## BaAgAl2 in C2/m
BEEF-vdW results
density of states within about 0.4 eV of the Fermi energy: 0.698 states/eV per atom

## Hf2Ti2SnS10, Te_S defect (next to 1 Sn and 2 Ti) in a sheet, 1 in 30
DFT-HSE06 results
ionisation energy: 6.7 eV

## CuBS2 in I-42d, Ti_Cu defect, 25% Ti
DFT-PBEsol results
remark: doubtful: the moment doesn't fit the electron count, so bands are partly filled on this k-mesh
calculated maximum gap around the Fermi energy: 0.838 eV
calculated electronic gap between occupied and empty levels: 0.000 eV
experiment: CuBS2 (I-42d): optical gap = 3.61 eV (at an unstated temperature, by diffuse reflectance, on a powder)

## HfCrAs in P-62m
DFT-r2SCAN results
volume per atom: 15 A^3/atom